DFT results

Task: estimate the EAM (force field) result for Fe4Co3Ni (P4/mmm).
Answer: polycrystalline shear modulus in the Voigt-Reuss-Hill approximation 61.50 GPa, Hill-averaged Young's modulus 164.9 GPa, second-order elastic constant C11 302.0 GPa, second-order elastic constant C12 56.37 GPa, second-order elastic constant C13 158.9 GPa and second-order elastic constant C33 199.5 GPa

Task: estimate the PET-MAD-S 1.6 (machine-learned potential) result for SiC7 (P-43m).
Answer: polycrystalline shear modulus in the Voigt-Reuss-Hill approximation 357.6 GPa, Hill-averaged Young's modulus 806.6 GPa, second-order elastic constant C11 770.2 GPa, second-order elastic constant C12 156.8 GPa, second-order elastic constant C44 396.1 GPa and polycrystalline Poisson's ratio ν (Hill average) 0.128

As measured, SnTe (Fm-3m) has a shear modulus of 19.7 GPa (ultrasonic pulse echo), a Young's modulus of 51.2 GPa (ultrasonic pulse echo), a C11 of 112.5 GPa (298 K), a C12 of 7.5 GPa (298 K), a C44 of 11.72 GPa (298 K) and a Poisson's ratio of 0.267 (isotropic average of measured elastic constants).
Task: estimate the DFT-PBE result for rock salt stannous telluride (Fm-3m).
Answer: polycrystalline shear modulus in the Voigt-Reuss-Hill approximation 29.45 GPa, Hill-averaged Young's modulus 71.50 GPa, second-order elastic constant C11 117.2 GPa, second-order elastic constant C12 3.88 GPa, second-order elastic constant C44 18.39 GPa and polycrystalline Poisson's ratio ν (Hill average) 0.214

As measured, WSi2 (I4/mmm) has a shear modulus of 204 GPa. As measured, WSi2 (tetragonal, I4/mmm) has a Young's modulus of 438 GPa.
Task: estimate the DFT-PBE result for C40 tungsten silicide.
Answer: polycrystalline shear modulus in the Voigt-Reuss-Hill approximation 148.2 GPa, Hill-averaged Young's modulus 363.2 GPa, second-order elastic constant C11 423.5 GPa, second-order elastic constant C12 78.88 GPa, second-order elastic constant C13 142.3 GPa and second-order elastic constant C33 412.6 GPa